Calculated properties

With PBE, we obtain for Mg2AgZn [Fm-3m] a lattice constant a of 6.639 Å, a density of 5.036 g/cm³ and a mean distance to the nearest neighbour of 2.875 Å. With r2SCAN, we obtain for Ge3Si [P-4m2] a lattice constant a of 3.967 Å, a lattice constant c of 5.606 Å, a density of 4.630 g/cm³ and a mean distance to the nearest neighbour of 2.419 Å. With rev-vdW-DF2, we obtain for Sn3SSe5 [P3m1] a lattice constant a of 3.836 Å, a lattice constant c of 18.17 Å, a density of 5.615 g/cm³ and a mean distance to the nearest neighbour of 2.716 Å. With LDA, we obtain for a freestanding sheet of YCI (+3% in-plane uniaxial strain perpendicular to the shortest lattice vector) a lattice constant a of 3.797 Å, a lattice constant b of 7.330 Å, a mean distance to the nearest neighbour of 2.232 Å, a height between the outermost atoms of 6.764 Å, a shortest distance from C to its first shell of neighbours of 1.319 Å and a longest distance from C to its first shell of neighbours of 1.319 Å. Calculations on GeBiSbTe4 [R3m] (-1% biaxial strain parallel to (0001)) with rev-vdW-DF2 yield a lattice constant a of 4.277 Å, a lattice constant c of 41.81 Å, a density of 6.872 g/cm³, a mean distance to the nearest neighbour of 3.012 Å, a shortest distance from Bi to its first shell of neighbours of 3.082 Å and a longest distance from Bi to its first shell of neighbours of 3.217 Å. With PBE, we obtain for BaSrFe4Se6 [Amm2] (spin-restricted) a lattice constant a of 5.340 Å, a lattice constant b of 8.989 Å, a lattice constant c of 11.14 Å, a density of 5.724 g/cm³ and a mean distance to the nearest neighbour of 2.464 Å. In experiments on Ag2O (Pn-3m), a = 4.745 Å (15 K, X-ray powder diffraction) and the density is 7143 kg/m³ (290 K). Calculations on cubic Ag2O [Pn-3m] with PBEsol yield a lattice constant a of 4.708 Å, a density of 7.376 g/cm³ and a mean distance to the nearest neighbour of 2.039 Å. With PBE, we obtain for GeSiCSn [Pmm2] a lattice constant a of 3.177 Å, a lattice constant b of 4.029 Å, a lattice constant c of 5.858 Å, a density of 5.126 g/cm³ and a mean distance to the nearest neighbour of 2.126 Å.